Computed values

Compound; Space group; System; Theory; Remark; Highest phonon wavenumber at q = 0 (without LO–TO splitting) [cm^-1]; observed
Au4N3Br3; C2; -; PET-MAD-S 1.6 (machine-learned potential); without LO-TO splitting; 576; -
TiMoB4; Pmmm; -; MACE-MPA-0 (machine-learned potential); without LO-TO splitting; 837; -
Ni2SmSi3; P6/mmm; -; PET-OMat-S (machine-learned potential); without LO-TO splitting; 421; -
wurtzite CdO; -; +2% biaxial strain in the (11-20) plane; GGA-PBEsol; without LO-TO splitting; 439; unstrained CdO (rocksalt, Fm-3m): highest zone-centre phonon 262 cm⁻¹ (infrared measurements)